Calculated properties

We ran PET-OMAD-S (machine-learned potential) on Al₃BN₄ (P4̄3m) and found that its cell volume per atom is 9 Å^3/atom.
When Ti (P6/mmm) is calculated with AM05, the mean density of states in a window of roughly ±0.2 eV centred on E_F is 0.964 states/eV per atom, the ⟨v_F⟩ is 2.351 10⁵ m/s, the polycrystalline shear modulus in the Voigt-Reuss-Hill approximation is 65.30 GPa, the Hill Young's modulus E_H is 165.4 GPa, the c11 is 205.4 GPa and the c12 is 84.27 GPa. Measurements on it find a shear modulus of 60 GPa (polycrystal, resonant ultrasound), a Young's modulus of 152 GPa (polycrystal, resonant ultrasound), a C11 of 178.9 GPa (300 K, measured polycrystal stiffness) and a C12 of 90.2 GPa (300 K, measured polycrystal stiffness).
When NbMo (Cmme) is calculated with r²SCAN, the crystal density is 9.373 g/cm³, the ⟨d_NN⟩ is 2.728 Å, the a-axis length is 3.208 Å, the b is 4.584 Å, the cell length c is 9.101 Å and the ⟨d_NN⟩ (Nb site, 14-fold coordination) is 3.006 Å.
When antifluorite Mg2Sn (Fm-3m) is calculated with SCAN, the frequency of the lowest Γ-point optical mode (negative values denote imaginary frequencies) is 190.3 cm⁻¹.